{"compound": "RuRh4Ni5", "space_group": "P3m1, No. 156", "method": "DFT-LDA", "electronic DOS in a window of about ±0.2 eV centered on the Fermi energy [states/eV per atom]": 1.778, "spin polarization near EF [%]": -29.38, "largest single-site spin moment (m_max) [μB]": 0.709}
{"compound": "Ti2MnIr2PdAl2", "space_group": "P-4m2, No. 115", "method": "r2SCAN meta-GGA", "length of lattice vector a [Å]": 4.248, "lattice parameter c [Å]": 6.165, "density [g/cc]": 10.38, "⟨dNN⟩ [Å]": 2.598, "minimum distance from Al to its nearest neighbors [Å]": 2.604, "maximum first-shell Al–neighbour separation r_max [Å]": 3.209}
{"compound": "MgCd3TeSe3", "space_group": "R3m", "method": "MACE-MPA-0 (machine-learned potential)", "G_VRH [GPa]": 13.79, "modulus of elasticity (Hill average) [GPa]": 36.95, "elastic tensor component C11 [GPa]": 62.04, "elastic tensor component C12 [GPa]": 29.73, "elastic tensor component C13 [GPa]": 24.58, "elastic tensor component C33 [GPa]": 64.29}
{"compound": "Al3Se2", "space_group": "R-3m, No. 166", "method": "DFT-LDA", "formation energy from the elements [eV/atom]": -0.34}
{"compound": "Ti2Cu3", "space_group": "P4/nmm, No. 129", "method": "HSE06 hybrid DFT", "average volume per atom [Å³/atom]": 13.7, "lab value": "volume 13.67 Å³/atom (diffraction)"}
{"compound": "TaMnCoRh", "space_group": "I-4m2, No. 119", "method": "GGA-PBEsol", "electronic DOS in a window of about ±0.4 eV centered on the Fermi energy [states/eV per atom]": 1.032, "G_VRH [GPa]": 101.7, "modulus of elasticity (Hill average) [GPa]": 264.8, "highest Γ-point phonon frequency of the simulation cell [cm⁻¹]": 239.8, "largest single-site spin moment (m_max) [μB]": 2.202, "Poisson's ratio (Voigt–Reuss–Hill average)": 0.301}
{"compound": "ordered Mg0.5Hg0.5Te", "space_group": "C2/c, No. 15", "method": "GGA-PBEsol", "calculated minimum vertical band gap [eV]": 1.354}
{"compound": "SnPt3S4Se4", "space_group": "P3m1", "system": "at 0.5 GPa", "method": "r2SCAN+D3(BJ)", "length of lattice vector a [Å]": 3.660, "lattice parameter c [Å]": 21.41, "density [g/cc]": 7.673, "⟨dNN⟩ [Å]": 2.493, "minimum distance from S to its nearest neighbors [Å]": 2.411, "maximum first-shell S–neighbour separation r_max [Å]": 2.571}
{"compound": "1T-titanium diselenide", "space_group": "P-3m1, No. 164", "system": "+1.5% uniaxial strain along [1-100], other dimensions held", "method": "vdW-DF3-opt1", "calculated bandgap energy [eV]": 0.00, "lab value": "unstrained TiSe2 (P-3m1): band gap 0.07 eV"}
{"compound": "Ni11Si5", "space_group": "Pm-3m, No. 221", "method": "r2SCAN meta-GGA", "electronic DOS in a window of about ±0.4 eV centered on the Fermi energy [states/eV per atom]": 0.560, "elastic tensor component C11 [GPa]": 228.3, "elastic tensor component C12 [GPa]": 228.6, "elastic tensor component C44 [GPa]": 131.1}
{"compound": "CuAl2GeO6", "space_group": "P-3m1, No. 164", "method": "HSE06+D3(BJ)", "calculated bandgap energy [eV]": 0.00}
{"compound": "Ni3Sb", "space_group": "P63/mmc, No. 194", "method": "r2SCAN meta-GGA", "length of lattice vector a [Å]": 5.233, "lattice parameter c [Å]": 4.237, "density [g/cc]": 9.844, "⟨dNN⟩ [Å]": 2.565, "minimum distance from Sb to its nearest neighbors [Å]": 2.617, "maximum first-shell Sb–neighbour separation r_max [Å]": 2.625}
{"compound": "Cu5Ni3", "space_group": "Cmmm, No. 65", "method": "EAM (force field)", "average volume per atom [Å³/atom]": 11.5}
{"compound": "MgHfPtZn", "space_group": "P42/mmc, No. 131", "system": "+3.6% biaxial strain in the (001) plane", "method": "HSE06 hybrid DFT", "electronic DOS in a window of about ±0.2 eV centered on the Fermi energy [states/eV per atom]": 0.328, "⟨σ∥⟩ (tension positive) [GPa]": 7.502}
{"compound": "Mg2CdZnS4", "space_group": "P3m1, No. 156", "system": "P3m1 order with 10% unlike pairs", "method": "HSE06 hybrid DFT", "density [g/cc]": 3.250, "⟨dNN⟩ [Å]": 2.427, "length of lattice vector a [Å]": 4.001, "lattice parameter c [Å]": 26.14}
{"compound": "Ta3WAs4", "space_group": "P-1", "method": "DFT-LDA", "remark": "doubtful: it includes the strain energy of another functional's geometry", "formation energy from the elements [eV/atom]": -0.37}